Relaxed structures from a DFT study of Li on Si's site in ZrSiO4 (I41/amd)

They can include metastable forms and reference structures, such as a clean host or a free molecule. Learned potentials proposed many of the starting structures, and made any amorphous part.

A periodic cell (LiO64Si15Zr16, charge -1, net moment 2 μB), relaxed in HSE06 with forces of up to 0.11 eV/Å left:
96
Lattice="6.6226 -6.6226 5.988 6.6226 6.6226 5.988 -6.6226 -6.6226 5.988" pbc="T T T"
O -1.218 -1.638 2.648
O 1.216 -1.666 2.661
Si -0.005 -1.644 3.726
Zr 3.228 1.651 3.802
O 3.317 -2.887 4.168
O 3.311 -0.461 4.167
O -0.002 -2.864 4.806
O -0.046 -0.437 4.809
Zr 0.004 -4.961 5.241
Si 3.3 -1.668 5.24
O -4.531 -5.018 5.672
O -2.105 -4.966 5.678
O 2.101 -4.964 5.673
O 4.529 -5.018 5.668
O 4.549 1.653 5.695
O 2.12 1.651 5.812
O 2.081 -1.654 6.311
O 4.507 -1.653 6.313
Zr 6.619 -1.743 6.68
Zr -0.011 -1.646 6.736
Zr 6.619 4.893 6.691
Si -3.325 -4.975 6.759
Si 3.322 -4.973 6.752
Si 3.37 1.653 6.803
O 6.614 -3.669 6.917
O 6.656 -6.251 7.106
O -0.007 -6.17 7.133
O -0.009 -3.745 7.15
O 6.619 0.428 7.163
O 6.616 2.853 7.174
O -3.341 -6.199 7.817
O 3.321 -6.188 7.826
O 3.31 -3.755 7.821
O -3.338 -3.747 7.81
O 3.371 0.433 7.866
O 3.382 2.879 7.86
Zr -3.321 -8.272 8.235
Zr 3.313 -8.276 8.235
Si -0.029 -4.963 8.227
Li 6.808 -4.804 8.23
Zr 3.319 -1.666 8.232
Si 6.626 1.625 8.241
O -1.223 -8.219 8.604
O 1.223 -8.211 8.609
O -1.22 -1.665 8.645
O 1.218 -1.676 8.648
O 5.391 -1.682 8.654
O 7.842 -1.685 8.658
O -1.225 -4.972 9.306
O 1.199 -4.971 9.293
O 5.42 1.646 9.335
O 7.844 1.648 9.318
O 5.342 -4.957 9.354
O 7.924 -4.962 9.556
Si -0.003 -8.221 9.666
Si -0.003 -1.656 9.72
Si 6.614 -1.669 9.71
Zr 9.944 1.646 9.73
Zr 3.239 -4.972 9.776
Zr 3.313 1.646 9.762
O 3.302 -9.493 10.161
O 3.323 -7.063 10.153
O 3.303 -2.884 10.158
O 9.96 -2.863 10.16
O 3.307 -0.452 10.157
O 9.925 -0.438 10.15
O -0.004 -9.471 10.659
O -0.001 -7.042 10.774
O -0.003 -2.889 10.791
O 6.57 -2.874 10.8
O -0.002 -0.451 10.788
O 6.628 -0.448 10.791
Zr -0.001 -11.505 11.245
Si 3.316 -8.278 11.232
Zr -0.024 -4.995 11.228
Zr 6.708 -4.967 11.21
Si 3.304 -1.663 11.228
Si 9.934 -1.651 11.224
O 2.079 -4.969 11.665
O 4.517 -4.97 11.665
O 2.103 -8.256 12.296
O 4.529 -8.284 12.306
O 2.084 -1.666 12.298
O 4.515 -1.657 12.298
O 8.719 -1.668 12.295
O 11.149 -1.642 12.302
Si 3.313 -4.97 12.735
Zr 6.612 -1.653 12.697
O 6.633 -6.188 13.162
O 6.633 -3.729 13.159
O 3.302 -6.187 13.811
O 3.295 -3.749 13.806
Zr 3.295 -8.295 14.221
Si 6.633 -4.957 14.221
O 5.402 -4.958 15.283
O 7.861 -4.955 15.284

A periodic cell (LiO64Si15Zr16, charge +3), relaxed in HSE06 with forces of up to 0.29 eV/Å left:
96
Lattice="6.6226 -6.6226 5.988 6.6226 6.6226 5.988 -6.6226 -6.6226 5.988" pbc="T T T"
O -1.21 -1.678 2.669
O 1.198 -1.638 2.668
Si -0.006 -1.647 3.77
Zr 3.515 1.607 3.773
O 3.299 -2.881 4.163
O 3.28 -0.441 4.181
O -0.007 -0.367 4.797
O 0.002 -2.85 4.852
Zr 0.007 -4.965 5.245
Si 3.279 -1.671 5.248
O 2.102 1.645 5.562
O -4.539 -5.035 5.679
O -2.09 -4.953 5.71
O 2.106 -4.966 5.699
O 4.546 -5.032 5.682
O 4.544 1.63 5.684
O 2.07 -1.676 6.336
O 4.498 -1.651 6.316
Si -3.328 -5.009 6.747
Zr 6.566 -1.623 6.699
Si 3.285 1.641 6.725
Zr 6.614 4.818 6.747
Si 3.339 -4.982 6.757
Zr 0.004 -1.671 6.774
O 6.608 -3.716 6.948
O 0.007 -6.172 7.151
O 0.008 -3.735 7.178
O 6.638 0.422 7.187
O 6.628 2.823 7.177
O 6.779 -6.151 7.373
O 3.263 0.433 7.803
O 3.275 2.857 7.795
O -3.33 -6.184 7.876
O 3.36 -6.18 7.867
O -3.47 -3.806 7.872
O 3.373 -3.787 7.869
Li 7.933 -3.623 8.138
Zr -3.309 -8.313 8.234
Zr 3.301 -8.31 8.242
Si 0.014 -4.962 8.213
Zr 3.304 -1.652 8.249
Si 6.624 1.619 8.277
O 6.121 -5.828 8.42
O -1.224 -8.224 8.638
O 1.213 -8.224 8.642
O 7.83 -1.803 8.661
O 5.401 -1.667 8.653
O -1.208 -1.641 8.701
O 1.21 -1.636 8.698
O 6.652 -4.823 9.023
O -1.178 -4.959 9.317
O 1.195 -4.977 9.326
O 5.403 1.645 9.336
O 7.847 1.644 9.335
Si -0.007 -8.223 9.705
Zr 3.148 -4.977 9.725
Si 6.601 -1.695 9.742
Zr 3.311 1.641 9.748
Si 0.007 -1.623 9.792
Zr 9.932 1.646 9.76
O 9.916 -0.466 10.143
O 3.298 -9.502 10.157
O 3.331 -7.058 10.17
O 3.304 -2.898 10.165
O 9.937 -2.914 10.156
O 3.319 -0.453 10.154
O -0.016 -9.451 10.756
O -0.018 -7.025 10.803
O 6.616 -2.951 10.792
O 0.002 -2.892 10.826
O 6.634 -0.474 10.808
O 0.002 -0.441 10.925
Zr -0.005 -11.496 11.215
Si 3.307 -8.288 11.243
Si 3.308 -1.668 11.235
Si 9.93 -1.683 11.23
Zr 0.015 -4.981 11.281
O 4.526 -4.972 11.548
Zr 6.617 -4.962 11.451
O 2.09 -4.975 11.66
O 2.09 -8.28 12.324
O 4.529 -8.301 12.331
O 2.091 -1.668 12.322
O 4.53 -1.664 12.305
O 8.712 -1.674 12.306
O 11.15 -1.671 12.313
Si 3.338 -4.968 12.702
Zr 6.622 -1.624 12.725
O 6.616 -6.165 13.204
O 6.621 -3.749 13.198
O 3.353 -6.179 13.785
O 3.35 -3.762 13.782
Zr 3.355 -8.225 14.23
Si 6.62 -4.954 14.294
O 5.395 -4.953 15.335
O 7.842 -4.948 15.337

A periodic cell (LiO64Si15Zr16, charge +2, atomic moments summing to 0.9 μB), relaxed in HSE06 with forces of up to 0.21 eV/Å left:
96
Lattice="6.6226 -6.6226 5.988 6.6226 6.6226 5.988 -6.6226 -6.6226 5.988" pbc="T T T"
O -1.226 -1.661 2.672
O 1.191 -1.684 2.696
Si -0.027 -1.665 3.78
Zr 3.423 1.605 3.756
O 3.29 -2.886 4.16
O 3.246 -0.444 4.174
O -0.026 -2.879 4.851
O -0.053 -0.429 4.861
Zr 0 -4.973 5.241
Si 3.251 -1.674 5.242
O 2.097 1.649 5.608
O -4.534 -4.996 5.67
O -2.096 -4.957 5.698
O 2.097 -4.97 5.698
O 4.532 -5.018 5.676
O 4.522 1.63 5.671
O 2.045 -1.683 6.331
O 4.467 -1.644 6.306
Si -3.328 -5 6.743
Zr 6.548 -1.683 6.651
Si 3.292 1.647 6.739
Si 3.333 -4.976 6.756
Zr -0.022 -1.67 6.789
Zr 6.598 4.854 6.756
O 6.575 -3.661 6.944
O -0.017 -6.171 7.141
O -0.02 -3.735 7.182
O 6.625 0.425 7.17
O 6.604 2.834 7.18
O 6.872 -6.163 7.381
O 3.267 0.436 7.811
O 3.294 2.866 7.803
O -3.327 -6.191 7.851
O 3.364 -6.171 7.869
O -3.462 -3.791 7.854
O 3.339 -3.776 7.863
Li 7.895 -3.63 8.11
Zr -3.332 -8.313 8.227
Zr 3.289 -8.301 8.238
Si -0.033 -4.965 8.214
Zr 3.286 -1.645 8.249
Si 6.617 1.611 8.264
O -1.247 -8.199 8.605
O 1.204 -8.192 8.613
O 6.498 -5.847 8.578
O 7.823 -1.809 8.666
O 5.367 -1.665 8.655
O -1.23 -1.629 8.711
O 1.192 -1.627 8.707
O 7.378 -5.055 9.247
O -1.234 -4.961 9.307
O 1.162 -4.976 9.319
O 5.4 1.633 9.334
O 7.842 1.637 9.327
Si -0.025 -8.192 9.663
Zr 3.124 -4.974 9.717
Si 6.579 -1.711 9.724
Zr 3.296 1.647 9.748
Zr 9.937 1.644 9.748
Si -0.013 -1.602 9.806
O 3.294 -9.491 10.15
O 9.903 -0.464 10.14
O 3.309 -7.052 10.167
O 3.276 -2.898 10.16
O 9.918 -2.915 10.156
O 3.292 -0.449 10.159
O -0.035 -9.434 10.677
O -0.039 -7.008 10.77
O 6.562 -2.961 10.781
O -0.019 -2.88 10.833
O 6.626 -0.489 10.799
O -0.013 -0.424 10.943
Si 3.293 -8.282 11.24
Si 3.281 -1.67 11.229
Si 9.916 -1.683 11.224
Zr -0.01 -11.431 11.261
Zr -0.013 -4.981 11.282
Zr 6.634 -4.984 11.436
O 4.522 -4.978 11.531
O 2.08 -4.968 11.653
O 2.077 -8.274 12.313
O 4.509 -8.305 12.333
O 2.075 -1.676 12.328
O 4.509 -1.666 12.288
O 8.697 -1.676 12.294
O 11.131 -1.667 12.314
Si 3.337 -4.97 12.689
Zr 6.601 -1.632 12.709
O 6.612 -6.163 13.212
O 6.617 -3.746 13.189
O 3.346 -6.181 13.773
O 3.348 -3.762 13.769
Zr 3.33 -8.23 14.226
Si 6.616 -4.944 14.298
O 5.385 -4.944 15.33
O 7.842 -4.931 15.333

A periodic cell (LiO64Si15Zr16, charge +1), relaxed in HSE06 with forces of up to 0.28 eV/Å left:
96
Lattice="6.6226 -6.6226 5.988 6.6226 6.6226 5.988 -6.6226 -6.6226 5.988" pbc="T T T"
O -1.233 -1.656 2.675
O 1.204 -1.677 2.703
Si -0.025 -1.632 3.769
Zr 3.344 1.588 3.75
O 3.294 -2.892 4.159
O 3.264 -0.457 4.172
O -0.022 -2.865 4.836
O -0.069 -0.439 4.889
Zr 0 -4.958 5.237
Si 3.258 -1.681 5.241
O 2.097 1.654 5.645
O -4.522 -4.986 5.661
O 2.087 -4.967 5.695
O 4.513 -5.01 5.674
O -2.094 -4.947 5.696
O 4.513 1.632 5.665
O 2.049 -1.682 6.326
O 4.47 -1.646 6.309
Zr 6.556 -1.676 6.644
Si -3.327 -4.995 6.743
Si 3.305 1.651 6.75
Si 3.318 -4.973 6.755
Zr -0.023 -1.662 6.777
Zr 6.613 4.935 6.768
O 6.571 -3.624 6.968
O -0.027 -6.169 7.146
O -0.029 -3.733 7.177
O 6.619 0.45 7.165
O 6.603 2.865 7.179
O 6.823 -6.18 7.282
O -3.305 -6.199 7.831
O -3.482 -3.787 7.846
O 3.282 0.439 7.82
O 3.307 2.87 7.81
O 3.33 -6.17 7.864
O 3.328 -3.773 7.86
Zr -3.331 -8.311 8.222
Zr 3.298 -8.296 8.234
Si -0.062 -4.96 8.22
Li 7.821 -3.684 8.206
Zr 3.291 -1.643 8.242
Si 6.619 1.644 8.256
O -1.241 -8.217 8.608
O 1.204 -8.198 8.616
O 6.489 -5.798 8.564
O 7.821 -1.79 8.665
O -1.233 -1.627 8.703
O 1.195 -1.627 8.698
O 5.364 -1.638 8.659
O 7.581 -5.138 9.319
O -1.271 -4.951 9.3
O 1.146 -4.96 9.317
O 5.403 1.645 9.335
O 7.847 1.648 9.319
Si -0.022 -8.202 9.674
Zr 3.117 -4.972 9.713
Si 6.578 -1.693 9.723
Zr 9.947 1.646 9.738
Si -0.013 -1.605 9.793
Zr 3.289 1.655 9.751
O 3.291 -9.484 10.149
O 9.901 -0.462 10.137
O 3.309 -7.047 10.163
O 3.284 -2.893 10.15
O 9.91 -2.913 10.154
O 3.292 -0.447 10.162
O -0.026 -9.442 10.688
O -0.038 -7 10.766
O -0.018 -2.867 10.827
O 6.555 -2.95 10.768
O 6.631 -0.476 10.801
O -0.006 -0.417 10.915
Si 3.292 -8.275 11.236
Si 3.291 -1.671 11.227
Si 9.917 -1.683 11.221
Zr -0.01 -11.454 11.342
Zr -0.034 -4.951 11.277
Zr 6.661 -4.993 11.376
O 4.527 -4.976 11.517
O 2.082 -4.964 11.645
O 2.08 -8.254 12.309
O 4.504 -8.311 12.331
O 2.089 -1.688 12.324
O 4.519 -1.666 12.282
O 8.696 -1.677 12.291
O 11.128 -1.653 12.311
Si 3.346 -4.97 12.677
Zr 6.602 -1.637 12.71
O 6.615 -6.162 13.201
O 6.622 -3.744 13.175
O 3.348 -6.183 13.761
O 3.358 -3.764 13.761
Zr 3.32 -8.241 14.224
Si 6.619 -4.942 14.29
O 5.388 -4.951 15.326
O 7.847 -4.936 15.326

A periodic cell (LiO64Si15Zr16, atomic moments summing to 0.8 μB), relaxed in HSE06 with forces of up to 0.15 eV/Å left:
96
Lattice="6.6226 -6.6226 5.988 6.6226 6.6226 5.988 -6.6226 -6.6226 5.988" pbc="T T T"
O -1.244 -1.748 2.678
O 1.184 -1.62 2.664
Si -0.029 -1.634 3.751
Zr 3.246 1.618 3.843
O 3.275 -2.886 4.143
O 3.284 -0.464 4.19
O 0.012 -2.86 4.829
O -0.064 -0.434 4.849
Zr 0.002 -4.95 5.246
Si 3.269 -1.687 5.244
O 4.489 -4.973 5.64
O -4.55 -5.041 5.693
O -2.114 -4.94 5.706
O 2.071 -4.949 5.686
O 4.563 1.642 5.716
O 2.15 1.631 5.835
O 2.067 -1.678 6.337
O 4.484 -1.676 6.308
Zr 6.573 -1.701 6.648
Si 3.304 -4.971 6.739
Zr 6.597 4.889 6.748
Si -3.342 -4.99 6.771
Zr -0.015 -1.64 6.761
Si 3.398 1.641 6.835
O 6.62 -3.641 6.933
O -0.032 -6.162 7.145
O 6.384 -6.207 7.186
O -0.028 -3.729 7.175
O 6.631 0.427 7.173
O 6.623 2.843 7.173
O -3.323 -6.198 7.845
O 3.272 -6.184 7.828
O -3.479 -3.755 7.829
O 3.339 -3.782 7.856
O 3.384 0.423 7.888
O 3.376 2.866 7.881
Zr -3.335 -8.278 8.227
Zr 3.298 -8.301 8.239
Si -0.068 -4.955 8.23
O 5.884 -5.781 8.32
Li 7.77 -3.784 8.264
Zr 3.303 -1.656 8.25
Si 6.63 1.626 8.255
O -1.243 -8.214 8.603
O 1.206 -8.202 8.613
O 7.827 -1.794 8.672
O 5.375 -1.652 8.656
O -1.225 -1.629 8.686
O 1.207 -1.64 8.691
O 1.167 -4.963 9.308
O -1.257 -4.945 9.316
O 7.863 1.646 9.306
O 5.425 1.646 9.35
O 7.884 -4.951 9.597
Si -0.023 -8.206 9.664
Zr 3.15 -4.982 9.707
Si 6.586 -1.677 9.725
Zr 9.954 1.655 9.708
Si -0.008 -1.616 9.774
Zr 3.301 1.646 9.789
O 3.325 -7.061 10.144
O 9.9 -0.439 10.139
O 3.259 -9.494 10.182
O 3.282 -2.893 10.152
O 9.956 -2.876 10.162
O 3.296 -0.457 10.174
O -0.03 -9.448 10.67
O -0.026 -7.016 10.766
O -0.01 -2.874 10.817
O 6.528 -2.899 10.797
O 6.637 -0.451 10.793
O -0.005 -0.43 10.887
Si 3.296 -8.27 11.241
Zr -0.025 -4.969 11.249
Si 3.285 -1.677 11.235
Si 9.92 -1.658 11.224
Zr -0.025 -11.465 11.294
Zr 6.792 -4.974 11.282
O 4.553 -4.973 11.478
O 2.107 -4.975 11.632
O 4.514 -8.309 12.321
O 2.084 -8.218 12.309
O 2.074 -1.679 12.319
O 4.508 -1.654 12.293
O 8.698 -1.682 12.29
O 11.125 -1.653 12.316
Si 3.388 -4.967 12.652
Zr 6.599 -1.646 12.703
O 6.638 -6.175 13.185
O 6.643 -3.732 13.171
O 3.379 -6.177 13.749
O 3.37 -3.755 13.739
Zr 3.322 -8.255 14.224
Si 6.643 -4.947 14.255
O 5.406 -4.949 15.301
O 7.865 -4.949 15.313

A periodic cell (LiO64Si15Zr16, charge -1, atomic moments summing to 1.6 μB), relaxed in HSE06 with forces of up to 0.18 eV/Å left:
96
Lattice="6.6226 -6.6226 5.988 6.6226 6.6226 5.988 -6.6226 -6.6226 5.988" pbc="T T T"
O -1.213 -1.65 2.66
O 1.211 -1.661 2.669
Si -0.004 -1.654 3.744
Zr 3.219 1.651 3.785
O 3.303 -2.878 4.164
O 3.311 -0.455 4.168
O 0.005 -2.874 4.816
O -0.054 -0.444 4.822
Zr 0.005 -4.966 5.249
Si 3.297 -1.664 5.242
O -4.509 -4.962 5.638
O 4.513 -4.97 5.646
O -2.089 -4.96 5.681
O 2.092 -4.961 5.68
O 4.548 1.654 5.699
O 2.116 1.666 5.79
O 2.079 -1.65 6.319
O 4.509 -1.657 6.312
Si -3.323 -4.966 6.748
Si 3.323 -4.966 6.747
Zr 6.621 -1.738 6.686
Zr 6.62 4.857 6.732
Zr -0.01 -1.64 6.755
Si 3.361 1.656 6.797
O 6.659 -6.341 6.931
O 6.628 -3.676 6.929
O -0.007 -6.167 7.143
O -0.008 -3.733 7.167
O 6.618 0.408 7.165
O 6.62 2.823 7.184
O -3.338 -6.198 7.798
O 3.314 -6.186 7.818
O 3.309 -3.752 7.826
O -3.334 -3.744 7.811
O 3.356 0.432 7.858
O 3.369 2.878 7.859
Zr -3.32 -8.27 8.23
Zr 3.315 -8.272 8.23
Si -0.034 -4.958 8.233
Li 6.765 -4.885 8.18
Zr 3.32 -1.661 8.238
Si 6.628 1.598 8.251
O -1.224 -8.218 8.608
O 1.227 -8.206 8.615
O 5.393 -1.678 8.654
O 7.846 -1.675 8.657
O -1.216 -1.637 8.675
O 1.22 -1.647 8.679
O -1.231 -4.968 9.312
O 1.193 -4.966 9.304
O 5.341 -4.991 9.331
O 5.418 1.633 9.336
O 7.846 1.631 9.324
O 7.911 -5.01 9.525
Si -0.003 -8.206 9.666
Si 6.618 -1.671 9.711
Zr 9.947 1.65 9.736
Zr 3.232 -4.969 9.771
Si 0 -1.631 9.752
Zr 3.312 1.652 9.763
O 3.316 -9.481 10.155
O 3.332 -7.055 10.157
O 3.314 -2.885 10.153
O 9.941 -2.868 10.156
O 3.308 -0.451 10.167
O 9.931 -0.438 10.161
O -0.001 -9.451 10.669
O -0.003 -7.031 10.776
O -0.002 -2.872 10.81
O 6.581 -2.884 10.788
O 6.629 -0.453 10.796
O 0 -0.406 10.828
Zr -0.001 -11.464 11.243
Si 3.323 -8.272 11.234
Zr -0.033 -4.994 11.231
Zr 6.707 -4.97 11.199
Si 3.307 -1.671 11.232
Si 9.935 -1.659 11.227
O 2.078 -4.969 11.666
O 4.519 -4.967 11.658
O 2.103 -8.256 12.293
O 4.533 -8.287 12.316
O 2.093 -1.71 12.303
O 4.525 -1.659 12.297
O 8.715 -1.668 12.295
O 11.144 -1.683 12.309
Si 3.316 -4.97 12.734
Zr 6.614 -1.653 12.698
O 6.638 -6.182 13.16
O 6.637 -3.72 13.156
O 3.306 -6.188 13.809
O 3.3 -3.75 13.809
Zr 3.299 -8.289 14.228
Si 6.633 -4.948 14.217
O 5.402 -4.942 15.278
O 7.86 -4.941 15.28

A periodic cell (LiO64Si15Zr16, charge -2, atomic moments summing to 0.8 μB), relaxed in HSE06 with forces of up to 0.12 eV/Å left:
96
Lattice="6.6226 -6.6226 5.988 6.6226 6.6226 5.988 -6.6226 -6.6226 5.988" pbc="T T T"
O -1.208 -1.68 2.667
O 1.225 -1.673 2.663
Si 0.009 -1.671 3.739
Zr 3.216 1.639 3.802
O 3.332 -2.899 4.187
O 3.318 -0.476 4.174
O 0.012 -2.902 4.804
O 0.009 -0.492 4.845
Zr 0.01 -4.974 5.259
Si 3.316 -1.677 5.254
O -4.52 -5.028 5.674
O -2.092 -4.974 5.682
O 2.115 -4.975 5.681
O 4.545 -5.031 5.679
O 4.561 1.641 5.703
O 2.116 1.644 5.773
O 2.101 -1.678 6.327
O 4.529 -1.658 6.32
Zr 6.632 -1.755 6.697
Zr 0.01 -1.651 6.742
Zr 6.632 4.876 6.706
Si -3.314 -4.985 6.762
Si 3.335 -4.986 6.763
Si 3.355 1.641 6.784
O 6.637 -3.681 6.931
O 6.626 -6.262 7.126
O 0.01 -6.184 7.148
O 0.01 -3.757 7.162
O 6.633 0.41 7.172
O 6.633 2.841 7.181
O -3.318 -6.214 7.812
O 3.336 -6.214 7.816
O -3.318 -3.755 7.81
O 3.338 -3.754 7.81
O 3.356 0.42 7.856
O 3.365 2.866 7.853
Zr 3.328 -8.277 8.25
Si 0.009 -4.976 8.248
Zr 3.332 -1.687 8.245
Si 6.632 1.611 8.246
Zr -3.309 -8.278 8.25
Li 6.617 -4.822 8.286
O -1.217 -8.238 8.622
O 1.235 -8.237 8.622
O -1.211 -1.678 8.659
O 1.23 -1.676 8.66
O 5.407 -1.682 8.67
O 7.858 -1.681 8.67
O -1.211 -4.986 9.31
O 1.228 -4.984 9.311
O 5.417 1.634 9.329
O 7.846 1.633 9.33
O 5.329 -4.97 9.501
O 7.931 -4.978 9.493
Si 0.009 -8.24 9.678
Si 0.009 -1.666 9.73
Si 6.633 -1.668 9.726
Zr 3.422 -4.983 9.792
Zr 3.315 1.634 9.751
Zr 9.95 1.634 9.754
O 3.31 -9.521 10.175
O 3.321 -7.098 10.163
O 3.297 -2.872 10.166
O 9.964 -2.873 10.166
O 3.324 -0.448 10.17
O 9.942 -0.449 10.17
O 0.011 -9.491 10.672
O 0.009 -7.066 10.787
O 0.009 -2.895 10.803
O 6.634 -2.848 10.833
O 0.008 -0.459 10.799
O 6.631 -0.438 10.797
Zr 6.63 -4.984 11.119
Si 3.326 -8.3 11.242
Zr 0.008 -5.012 11.211
Si 3.314 -1.665 11.237
Si 9.951 -1.666 11.237
Zr 0.012 -11.519 11.261
O 2.079 -4.981 11.691
O 4.525 -4.978 11.768
O 2.114 -8.282 12.309
O 4.541 -8.301 12.315
O 2.094 -1.663 12.309
O 4.525 -1.671 12.31
O 8.739 -1.67 12.31
O 11.17 -1.664 12.31
Zr 6.633 -1.674 12.706
Si 3.284 -4.981 12.774
O 6.631 -6.213 13.172
O 6.632 -3.727 13.176
O 3.282 -6.202 13.847
O 3.27 -3.755 13.842
Zr 3.31 -8.309 14.234
Si 6.631 -4.971 14.213
O 5.402 -4.968 15.285
O 7.86 -4.971 15.285

A periodic cell (LiO64Si15Zr16, charge -3), relaxed in HSE06:
96
Lattice="6.6226 -6.6226 5.988 6.6226 6.6226 5.988 -6.6226 -6.6226 5.988" pbc="T T T"
O -1.228 -1.648 2.678
O 1.229 -1.648 2.679
Si 0.001 -1.656 3.73
Zr 3.207 1.655 3.791
O 3.309 -2.876 4.171
O 3.32 -0.454 4.166
O 0.001 -2.885 4.8
O 0.001 -0.476 4.839
Zr -0.001 -4.968 5.239
Si 3.308 -1.659 5.24
O -4.491 -4.968 5.64
O 4.492 -4.967 5.641
O -2.082 -4.968 5.68
O 2.083 -4.968 5.679
O 4.543 1.655 5.69
O 2.103 1.655 5.768
O 2.092 -1.658 6.309
O 4.514 -1.649 6.314
Si -3.312 -4.968 6.75
Si 3.312 -4.967 6.75
Zr 6.624 -1.76 6.689
Zr 0 -1.644 6.725
Zr 6.624 5.072 6.69
Si 3.344 1.655 6.775
O 6.623 -6.266 6.98
O 6.623 -3.669 6.98
O 0 -6.181 7.15
O 0.001 -3.754 7.149
O 6.623 0.432 7.166
O 6.623 2.878 7.166
O -3.319 -6.196 7.801
O 3.32 -6.196 7.801
O -3.32 -3.739 7.801
O 3.32 -3.739 7.801
O 3.349 0.43 7.842
O 3.349 2.88 7.842
Zr -3.326 -8.264 8.233
Zr 3.327 -8.264 8.234
Si 0 -4.968 8.245
Li 6.625 -4.957 8.233
Zr 3.327 -1.671 8.235
Si 6.623 1.655 8.223
O -1.224 -8.241 8.625
O 1.226 -8.241 8.625
O -1.225 -1.695 8.626
O 1.226 -1.695 8.626
O 5.394 -1.665 8.667
O 7.852 -1.665 8.667
O -1.223 -4.967 9.302
O 1.223 -4.968 9.302
O 5.409 1.656 9.318
O 7.836 1.655 9.318
O 5.324 -4.966 9.488
O 7.922 -4.967 9.488
Si 0.001 -8.246 9.692
Si 0 -1.689 9.692
Si 6.623 -1.657 9.718
Zr 3.3 1.655 9.743
Zr 9.946 1.655 9.742
Zr 3.416 -4.968 9.78
O 3.314 -9.499 10.158
O 3.305 -7.076 10.154
O 3.304 -2.859 10.154
O 9.942 -2.859 10.154
O 3.314 -0.436 10.159
O 9.932 -0.436 10.159
O 0 -9.488 10.7
O 0.001 -0.448 10.7
O 0 -7.047 10.778
O 0 -2.888 10.777
O 6.623 -2.837 10.827
O 6.623 -0.428 10.788
Zr 6.623 -4.967 11.108
Si 3.315 -8.282 11.228
Zr 0.001 -4.968 11.229
Si 3.315 -1.653 11.228
Si 9.931 -1.653 11.228
Zr 0 -11.59 11.347
O 2.08 -4.968 11.678
O 4.52 -4.968 11.757
O 2.109 -8.271 12.301
O 4.532 -8.281 12.297
O 2.109 -1.664 12.302
O 4.532 -1.654 12.297
O 8.715 -1.653 12.298
O 11.137 -1.663 12.302
Zr 6.623 -1.669 12.713
Si 3.279 -4.968 12.764
O 6.623 -6.21 13.173
O 6.623 -3.726 13.173
O 3.273 -6.193 13.83
O 3.273 -3.742 13.83
Zr 3.297 -8.294 14.221
Si 6.623 -4.968 14.222
O 5.381 -4.967 15.271
O 7.865 -4.968 15.271

A periodic cell (LiO64Si15Zr16, charge -2, atomic moments summing to 0.9 μB), relaxed in HSE06 with forces of up to 0.16 eV/Å left:
96
Lattice="6.6226 -6.6226 5.988 6.6226 6.6226 5.988 -6.6226 -6.6226 5.988" pbc="T T T"
O -1.21 -1.664 2.667
O 1.213 -1.664 2.667
Si 0.001 -1.668 3.748
Zr 3.206 1.653 3.785
O 3.304 -2.875 4.17
O 3.31 -0.457 4.165
O 0.001 -2.897 4.807
O 0.002 -0.486 4.847
Si 3.302 -1.66 5.245
Zr 0.001 -4.969 5.256
O -4.509 -4.96 5.635
O 4.511 -4.96 5.635
O -2.091 -4.963 5.679
O 2.093 -4.963 5.678
O 4.552 1.655 5.695
O 2.106 1.66 5.755
O 2.09 -1.661 6.327
O 4.518 -1.65 6.309
Si -3.324 -4.964 6.745
Si 3.326 -4.964 6.745
Zr 6.624 -1.743 6.691
Zr 6.624 4.854 6.738
Zr 0.001 -1.634 6.751
Si 3.343 1.655 6.772
O 6.624 -6.333 6.914
O 6.624 -3.678 6.93
O 0.001 -6.168 7.145
O 0.001 -3.735 7.166
O 6.624 0.405 7.165
O 6.623 2.826 7.186
O -3.338 -6.199 7.791
O 3.339 -6.199 7.792
O -3.322 -3.739 7.803
O 3.323 -3.74 7.803
O 3.342 0.432 7.844
O 3.351 2.877 7.845
Zr -3.318 -8.264 8.233
Zr 3.319 -8.264 8.234
Si 0.001 -4.957 8.245
Li 6.623 -4.89 8.231
Zr 3.324 -1.67 8.244
Si 6.624 1.596 8.247
O -1.226 -8.217 8.613
O 1.227 -8.217 8.613
O 5.398 -1.669 8.658
O 7.849 -1.67 8.658
O -1.219 -1.641 8.677
O 1.22 -1.641 8.677
O -1.22 -4.967 9.307
O 1.221 -4.967 9.307
O 5.408 1.631 9.326
O 7.839 1.631 9.326
O 5.33 -4.995 9.465
O 7.916 -4.996 9.465
Si 0.001 -8.208 9.666
Si 6.623 -1.66 9.715
Zr 3.306 1.652 9.746
Zr 9.941 1.652 9.745
Zr 3.418 -4.969 9.774
Si 0 -1.63 9.75
O 3.321 -9.497 10.158
O 3.315 -7.079 10.154
O 3.306 -2.862 10.152
O 9.942 -2.862 10.152
O 3.307 -0.436 10.169
O 9.939 -0.437 10.169
O 0.001 -9.453 10.669
O 0 -7.038 10.777
O 0 -2.864 10.812
O 6.623 -2.844 10.816
O 0 -0.401 10.821
O 6.624 -0.433 10.789
Zr 6.623 -4.974 11.096
Zr 0.001 -11.467 11.242
Si 3.322 -8.283 11.233
Zr 0.001 -4.993 11.206
Si 3.306 -1.66 11.231
Si 9.941 -1.66 11.232
O 2.072 -4.967 11.683
O 4.518 -4.962 11.743
O 2.106 -8.272 12.297
O 4.534 -8.283 12.314
O 2.094 -1.694 12.306
O 4.523 -1.656 12.3
O 8.725 -1.656 12.301
O 11.154 -1.694 12.306
Zr 6.623 -1.66 12.693
Si 3.281 -4.967 12.761
O 6.624 -6.194 13.162
O 6.624 -3.708 13.16
O 3.281 -6.19 13.832
O 3.272 -3.745 13.833
Zr 3.3 -8.292 14.231
Si 6.623 -4.949 14.198
O 5.395 -4.943 15.269
O 7.852 -4.943 15.269
